{"compound": "Na2CsNbO4", "space_group": "I-42m", "system": "under biaxial strain of -1% in the (001) plane", "method": "r²SCAN", "calculated energy band gap [eV]": 4.53}
{"compound": "tricalcium tungstate (Ca3WO6)", "space_group": "C2/m", "system": "+3% strain along [100], no Poisson relaxation", "method": "N12-SX", "calculated energy band gap [eV]": 4.72, "observed": "unstrained Ca3WO6 (P21/c): band gap 3.6 eV (powder, diffuse reflectance)"}
{"compound": "Sr4SeS5", "space_group": "Cm", "method": "r2SCAN+D3(BJ)-ATM", "calculated energy band gap [eV]": 2.08}
{"compound": "InAlBAs3", "space_group": "Cm", "method": "r²SCAN", "calculated energy band gap [eV]": 0.63}
{"compound": "TaNi5", "space_group": "F-43m", "method": "HSEsol", "calculated energy band gap [eV]": 0.00}
{"compound": "AlInSbBi", "space_group": "Pmm2", "method": "HSE", "calculated energy band gap [eV]": 0.19}
{"compound": "Cr3Si-type Nb3Si", "method": "LDA", "calculated energy band gap [eV]": 0.00, "observed": "band gap 0 eV (a metal, no gap)"}
{"compound": "Hf2N2Se", "space_group": "P63/mmc", "system": "+0.75% biaxial strain in the (0001) plane", "method": "HSE", "calculated energy band gap [eV]": 1.47}
{"compound": "Na2LaBiTeS3", "space_group": "Pm", "system": "+1% strain along [001], no Poisson relaxation", "method": "r2SCAN0", "calculated energy band gap [eV]": 3.25}
{"compound": "ordered Hf0.5Zr0.5SSe", "space_group": "C2/m", "method": "MS-B86bl", "calculated energy band gap [eV]": 0.65}
{"compound": "wurtzite-derived Mg2PN3", "method": "r²SCAN", "calculated energy band gap [eV]": 4.36, "observed": "band gap 5.0 eV (powder, diffuse reflectance)"}
{"compound": "Cd2HgS3", "space_group": "Cmc21", "method": "GGA-PBEsol", "calculated energy band gap [eV]": 0.54}